tetragonal CdIn2S4 (space group #121) (on the lattice of CdIn2Se4) was studied in DD-RSH-CAM, where its calculated band gap equals 2.70 eV. As measured, unstrained CdIn2S4 (thiospinel, Fd-3m) has a band gap of 2.3 eV (powder, UV-vis/NIR diffuse reflectance).

Within SevenNet-0 (machine-learned potential), rhombohedral ordered In0.5Al0.5P (space group #160) is found to have a lowest optical phonon at the zone centre (negative if imaginary) of 47.01 cm⁻¹.